Calculated properties

formula	space group	case	functional	result	experiment
Ti10Ga3Sb3	P-62m	-	DFT (r2SCAN)	incompressibility 123 GPa	-
BrCY	C2/m, monoclinic	-	DFT (r2SCAN)	relative width of the superconducting gap distribution on the Fermi surface in r2SCAN, with any spin-orbit coupling correction 25 %; r2SCAN London penetration depth λ_L in the clean limit, including any SOC correction 71 nm; ξ_0 (clean limit, r2SCAN + any SOC correction) 87 nm; λ⟨ω²⟩ (r2SCAN, with any SOC correction) 1231 meV²; Allen-Dynes logarithmic average frequency ω_ln (r2SCAN, any SOC correction included) 21.4 meV	-
IrTe2	P-3m1	-	vdW-DF3-opt2	cell volume per atom 24 Å³/atom	IrTe2 (C2): volume 23.77 Å³/atom (100 K, diffraction)
Mn₇O₂₄P₆	P-1, triclinic	(001) face	DFT (r2SCAN)	surface formation energy 0.5 J m⁻²	-
Ti2SiC	P63/mmc	-	r²SCAN, from the Fermi surface	average plasma frequency ω_p 4.78 eV	-
Li₃P	P6₃/mmc, hexagonal	-	HSE06+D3	calculated E_g 1.1 eV	-
H₂O₂Sr	Pnma, orthorhombic	-	HSE06+D3	calculated min. direct gap 6.25 eV; calculated density 3.59 g/cm³; energy relative to the most stable decomposition products -53 meV/atom	-
FeSb3O7	P21	-	DFT (r2SCAN)	calculated density 6.12 g/cm³; energy relative to the most stable decomposition products 107 meV/atom; E_coh per atom 4.34 eV atom⁻¹	-
Na₂O₃Te	P2₁/c, monoclinic	-	hybrid DFT (HSE06)	calculated E_g 4.5 eV	-
Br₅Cd₂K	P2₁/m, monoclinic	-	G0W0@r²SCAN (with r²SCAN's spin-orbit coupling added)	calculated minimum direct band gap (G0W0+SOC) 4.97 eV; calculated E_g,dir − E_g (G0W0+SOC) 0.13 eV	-
As₄BeMgSi₂	I-4, tetragonal	temperature: 900, bands: hse06, carriers: holes, doping: 19	strained cells' levels (r²SCAN, without spin-orbit coupling)	deformation potential constant for holes 1.8 eV	-
CuKSe₃Zr	Cmcm, orthorhombic	-	DFT (r2SCAN)	formation energy per atom -1.3 eV atom⁻¹	-
Al₅Sb₃Te₃	Pmm2, orthorhombic	-	r²SCAN+rVV10	κ_ph,a (300 K, r2SCAN BTE) 12.55 W/(m·K); b-axis κ_l at T = 300 K obtained by solving the BTE with the r²SCAN functional 5.26 W/(m·K); κ_L along c at 300 K (r2SCAN-BTE) 6.69 W/(m·K); phonon mean free path at 50% cumulative lattice thermal conductivity at 300 K (BTE, r2SCAN) 52.4 nm; direction-averaged phonon thermal conductivity of the isotopically pure crystal at 300 K from the Boltzmann transport equation with r2SCAN 8.54 W/(m·K); four-phonon contribution to the total scattering rate of heat-carrying phonons at 300 K (BTE, r2SCAN) 17.3 %	-
TiNb3O6	R-3	-	hybrid DFT (HSE06)	lattice contribution to the thermal conductivity at 300 K, maximum over all directions (Boltzmann transport, HSE06) 13.72 W/(m·K)	-
TlGaSe2	I4/mcm	-	DFT (r2SCAN)	calculated density 6.72 g/cm³; energy relative to the most stable decomposition products 11 meV/atom; E_coh per atom 3.18 eV atom⁻¹	density 6.72 g/cm³ (TlSe type, high-pressure form II, directly measured density)
S₅SeZr₂	Pm, monoclinic	-	r²SCAN+rVV10	net magnetic moment μ 0.0 Bohr magnetons per atom	-
Cd2Zn2TeSe3	C2	-	at 0 K, r²SCAN	largest component of the clamped Pockels tensor 4.37 pm/V; maximum clamped EO figure of merit n³r/ε_r (ε_r in the field direction) 7.72 pm/V; maximum clamped electro-optic figure of merit n³r 79.8 pm/V	-
Cr₃Mo	Cmcm, orthorhombic	(201) face, spin-unpolarized	DFT (LDA)	electron work function 4.5 eV	-
Br₄Nb	C2/m, monoclinic	(023) face	r²SCAN+rVV10	surface formation energy 0.2 J m⁻²	-
Ca3Al2N4	C2/c	-	hybrid DFT (HSE06)	calculated min. direct gap 3.75 eV	-
SrAl4	I4/mmm	-	DFT (r2SCAN)	cell volume per atom 22 Å³/atom	-
BeCdP₄Sn₂	I-4, tetragonal	-	DFT (r2SCAN)	largest eigenvalue of κ_lat (r2SCAN, phonon BTE, T = 300 K) 18.64 W/(m·K)	-
CaInRh	Pnma, orthorhombic	-	DFT (r2SCAN)	rigidity modulus 25 GPa; elastic modulus (E) 68 GPa	-
In4S	I4/m	-	Meep, on r²SCAN+rVV10	wire-grid extinction ratio (ER) at λ = 193 nm 5.6 dB; WGP transmission T (λ = 193 nm) 26 %	-